formula; space group; method; result; experimental value
KHfIO₆; P4/nmm, No. 129; HSE06; theoretical minimum direct energy gap 3.75 eV; -
BiAuSeCl2; Cmcm; HSE06; theoretical minimum direct energy gap 2.22 eV; -
CsTl2ScCl6; F-43m; r2SCAN+rVV10; valence-band-edge weight projected onto thallium s orbitals 42 %; -
Ag₂NiF₆; I-4, No. 82; r2SCAN+U; "largest local moment 1.52 μ_B; magnetization 0.00 T"; -
BaSiO₃; Pnma, No. 62; r2SCAN+rVV10; "theoretical density 4.50 g/cm³; ΔE vs. competing phases 14 meV/atom; cohesive energy 6.39 eV per atom"; BaSiO3 (monoclinic): density = 4.4 g/cm³
SnHPO₃; Cc, No. 9; HSE06; theoretical minimum direct energy gap 4.64 eV; -
Cs2RhS2; Ibam; r2SCAN+rVV10; magnetization M 0.00 μB/atom; -
NpPdAs; P6₃/mmc, No. 194; r2SCAN; magnetization M 1.34 μB/atom; -
Ag₂SnBr₂F₄; I4/mmm, No. 139; HSE06; theoretical band-gap energy 0.11 eV; -
KNbO₃; R-3, No. 148; r2SCAN; theoretical band-gap energy 4.42 eV; -
Lu2Ni2Sn; Immm; r2SCAN; "theoretical density 10.43 g/cm³; ΔE vs. competing phases 15 meV/atom; cohesive energy 4.83 eV per atom; DOS(E_F) 0.63 per eV per atom"; -
Mg₂NiIrO₆; R3, No. 146; r2SCAN+U; theoretical minimum direct energy gap 0.81 eV; -
LiCaSbO4; P2/c; r2SCAN; volume 13.1 Å³ per atom; -
LiTiCl₄; I-4m2, No. 119; r2SCAN+U; enthalpy of formation -1.88 eV per atom; -
TiPtGa; P6₃/mmc, No. 194; r2SCAN; "shear modulus 60 GPa; Young's modulus E 161 GPa"; -
Os₂ZrSi; Fm-3m, No. 225; r2SCAN+rVV10; "theoretical density 13.88 g/cm³; cohesive energy 7.44 eV per atom"; -
FeF₃; Cmcm, No. 63; r2SCAN; "theoretical density 3.46 g/cm³; ΔE vs. competing phases 97 meV/atom; cohesive energy 4.35 eV per atom"; "FeF3 (R-3c): cohesive energy = 4.25 eV per atom (heats of formation); FeF3 (hexagonal): density = 3.52 g/cm³"
MnPtO4; Fdd2; r2SCAN; enthalpy of formation -1.30 eV per atom; -
ThCo₂Si₂; I4/mmm, No. 139; r2SCAN; "largest local moment 0.84 μ_B; magnetization 0.22 T; spin polarization ratio at the Fermi energy (absolute value) 10 %; energy of the lowest non-ferromagnetic order relative to the ferromagnetic state 10 meV per magnetic atom"; -
LaVO₄; P3₁21, No. 152; r2SCAN; magnetization M 0.00 μB/atom; -
V₂Rh₃Ir₃; R-3m, No. 166; r2SCAN; "theoretical density 15.03 g/cm³; ΔE vs. competing phases 5 meV/atom; cohesive energy 6.36 eV per atom; DOS(E_F) 0.49 per eV per atom"; -
rutile-type SiO₂; -; HSEsol; volume 7.6 Å³ per atom; volume = 7.75 Å³/atom (diffraction)
UGa₂; P6/mmm, No. 191; PBE; "largest local moment 2.26 μ_B; magnetization 0.00 T; spin polarization ratio at the Fermi energy (absolute value) 0.0 %; energy of the lowest non-ferromagnetic order relative to the ferromagnetic state -41 meV per magnetic atom"; ordered moment = 3 μB (for U, neutron diffraction), saturation moment per atom = 1.023 μB (4.2 K, saturation magnetization along the easy a axis)
AgBi₂; I4/mcm, No. 140; r2SCAN; enthalpy of formation 0.17 eV per atom; -